crystal  space group  system  method  remark  atomic volume [Å^3/atom]  experimental value
PtP2SnSe6  C2  -0.5% uniaxial strain along [001]  rev-vdW-DF2  -  26  -
Ba2SrTi3O9  Cm  -  rigid-ion Morse (force field)  doubtful  13  -
WSi2  Fm-3m  -  PET-OMAD-S (machine-learned potential)  -  16  WSi2 (I4/mmm): volume = 13.48 Å³/atom (diffraction)
AlZr3Ta2  R32  -  PET-OMat-S (machine-learned potential)  -  20  -
ordered In0.375Ga0.5Al0.125Se  P3m1  -  PBE+D3(BJ)  -  26  -
V3Se4  C2/m  -  LDA  -  17  volume = 18.24 Å³/atom (diffraction)
antifluorite K2O  Fm-3m  -0.8% uniaxial strain along [111]  PET-OMAD-S (machine-learned potential)  -  21  unstrained K2O (Fm-3m): volume = 22.22 Å³/atom (diffraction)
ordered Ta0.5Nb0.5N  P-6m2  -  r2SCAN  -  11  -
Ga2BAs3  P3m1  at 1.5 GPa  r2SCAN  -  19  -
ordered Cd0.5Zn0.5S  R3m  -  PBEsol  -  22  -
NiAgSi2O6  C2/c  -  PBE+U  -  12  -
SrCl2  P4_2/mnm  -  r2SCAN  doubtful: two programs disagree under PBEsol  34  SrCl2 (Fm-3m): volume = 28.23 Å³/atom (diffraction)
Heusler SnFeRu2  -  -  PBEsol  -  15  volume = 14.91 Å³/atom (diffraction)
Sn2CGe  R3m  +1% uniaxial strain along [1-100]  LDA  -  22  -
MgGeO3  Cm  -  PBEsol  -  11  MgGeO3 (C2/c): volume = 10.88 Å³/atom (293 K, diffraction)
InHg  R-3m  -  PBEsol  -  24  volume = 24.25 Å³/atom (diffraction)